First-principles data

r2SCAN+D4+SOC predicts that a (101) slab of Sr$_2$Cu$_6$P$_5$ (space group I4/mmm, #139) (12.2 Å film) (remark: doubtful: it includes the strain energy of another functional's geometry) has an E$_{surf}$ of 1.12 J m-2. PBEsol gives TaNbC$_2$ (space group P4/mmm, #123) a volumetric mass density of 11.26 g/cc, a mean nearest-neighbour distance of 2.223 Å, an average distance from Ta to its 6 nearest neighbors of 2.223 Å and an average distance from Nb to its 6 nearest neighbors of 2.223 Å. PBEsol gives a (110) slab of YPtBi (yttrium platinum bismuthide) (space group F-43m, #216) (11.9 Å film) (remark: doubtful: it includes the strain energy of another functional's geometry) an E$_{surf}$ of 1.17 J m-2. PBE predicts that a neutral Cd-on-Sn antisite defect in stannite copper cadmium tin selenide (32-atom cell, from the pure elements) (remark: doubtful: it includes the strain energy of another functional's geometry) has an E$_f$ of 0.03 eV. PBE predicts that BaSrMg$_2$ (space group Cm, #8) has a volume per atom of 39.0 Å³ per atom. PBE predicts that a (110) slab of TiNbRu$_2$ (space group P4/mmm, #123) (4.4 Å film) has a mean nearest-neighbour distance of 2.570 Å, a film thickness measured between the outermost atomic centers of 2.230 Å and a shortest interatomic distance of 2.562 Å. PBEsol gives the (100) surface of Nb2WRuN3 (space group Imm2) (6.3 Å film) an E$_{surf}$ of 1.82 J m-2. r²SCAN predicts that Ge on the Al site (site 1 of 5) in InAl$_5$N$_6$ (space group P3m1, #156) (1 in 20) (remark: doubtful: it includes the strain energy of another functional's geometry) has a substitution energy E$_{sub}$ of 3.93 eV. LDA predicts that W3MoSi8 (space group P2/m) has a near-Fermi-level density of states (DOS, window half-width ≈ 0.4 eV) of 0.125 states/eV per atom. r²SCAN predicts that Al on the Ga site in InCuGa$_2$O$_4$ (space group P-6m2, #187) (1 in 8) has a calculated HOMO-LUMO gap of 0.095 eV. PBEsol gives a neutral Zn vacancy (site 1 of 5) in ZnS (space group Cm) (30-atom cell, S-rich) an E$_f$ of 2.44 eV. rSCAN predicts that Cu on the Ni site (9-fold site) in YNiAl (space group P31m, #157) (1 in 9) has a near-Fermi-level density of states (DOS, window half-width ≈ 0.4 eV) of 0.680 states/eV per atom. Stillinger-Weber (force field) predicts that Cd$_5$HgS$_3$TeSe$_2$ (space group Pm, #6) has a bulk elastic modulus of 56 GPa. r²SCAN predicts that the (111) surface of HfRh3 (space group Pm-3m) (4.5 Å film) has a work function Φ of 4.51 eV. PBEsol predicts that Ti$_2$HfCN$_2$ (space group P-3m1, #164) has a bulk elastic modulus of 267 GPa. LDA predicts that substitutional Zn in fcc platinum (1 in 27) (remark: doubtful: it includes the strain energy of another functional's geometry) has a substitution energy E$_{sub}$ of -1.41 eV. LDA gives the (11-20) surface of Ru2PtNi (space group P3m1) (6.7 Å film) a near-Fermi-level density of states (DOS, window half-width ≈ 0.2 eV) of 1.467 states/eV per atom. PBEsol gives a (001) slab of NaBiO$_2$ (space group C2/c, #15) (7.2 Å film) an electron affinity (EA) of 3.15 eV. LDA gives a neutral vacancy on the N sublattice (site 1 of 3) in YSc$_4$N$_5$ (space group Immm, #71) (30-atom cell, from the pure elements) (remark: doubtful: it includes the strain energy of another functional's geometry) an E$_f$ of 3.67 eV. PBEsol predicts that a neutral Fe-on-P antisite defect in Li$_2$Fe$_2$PAs (space group Cmm2, #35) (under +1% of biaxial strain in the (110) plane, 24-atom cell) has a near-Fermi-level density of states (DOS, window half-width ≈ 0.4 eV) of 0.602 states/eV per atom, a DOS spin polarization near E$_F$ of -25.80 %, a net spin magnetisation per cell of 8.542 μ_B and a largest local spin magnetic moment μ$_{spin}$ of 2.600 μ_B. PBEsol gives the (100) surface of NbW2 (space group I4/mmm) (6.4 Å film) a work function Φ of 4.32 eV. MACE-MPA-0 (machine-learned potential) gives LuScGe$_2$O$_7$ (space group C2, #5) a bulk elastic modulus of 140 GPa. PBEsol predicts that a neutral vacancy on the N sublattice in TiHfCN (space group P4/mmm, #123) (32-atom cell, from the pure elements) has an E$_f$ of 2.84 eV. r²SCAN gives a neutral vacancy on the As sublattice (site 2 of 7) in In$_6$AlAs$_7$ (space group P1, #1) (28-atom cell) a mean radial displacement of the defect's first coordination shell (positive outward) of -0.221 Å and a largest displacement magnitude among host-lattice atoms of 0.637 Å. vdW-DF-cx gives a (100) slab of FeB-type titanium monosilicide (13.1 Å film) (remark: doubtful: it includes the strain energy of another functional's geometry) an E$_{surf}$ of 2.77 J m-2. rVV10 predicts that Ga substituting for Ge (site 2 of 2) in SnPbGe2Se4 (space group Pm) (under +2.25% of biaxial strain in the (001) plane (on the ordered crystal's own axes), 1 in 8) has a lattice constant a of 4.625 Å, a unit-cell edge length b of 4.242 Å, a cell parameter along the c axis of 11.47 Å, an average nearest-neighbor distance at the 3-coordinate dopant site of 2.794 Å and a volumetric strain based on volume per atom of -0.136 %. PBE predicts that silicon-I has a lattice constant a of 5.470 Å. As measured, Si (Fd-3m) has a = 5.43 Å (diamond, 300 K). r²SCAN predicts that Ni on the Zn site in MgZnO$_2$ (space group R3m, #160) (1 in 7) has a net spin magnetisation per cell of 2 μ_B and a largest local spin magnetic moment μ$_{spin}$ of 1.675 μ_B. WC predicts that the (001) surface of In (space group I-43d) (9.0 Å film) (remark: doubtful) has a near-Fermi-level density of states (DOS, window half-width ≈ 0.2 eV) of 0.455 states/eV per atom. LDA gives tetragonal rutile tin dioxide a volume per atom of 12.2 Å³ per atom. As measured, it has a volume of 11.97 Å³/atom (diffraction). PBE gives a (100) slab of tetragonal strontium titanate (space group I4/mcm, #140) (5.4 Å film) an IP of 5.53 eV. In experiments on SrTiO3 (cubic perovskite, Pm-3m), the ionisation energy is 7.5 eV ((001) face, photoelectron spectroscopy). PBE0@PBE predicts that the (11-20) surface of CsLaNF (space group R3m) (7.7 Å film) has a calculated lowest direct bandgap of 2.202 eV.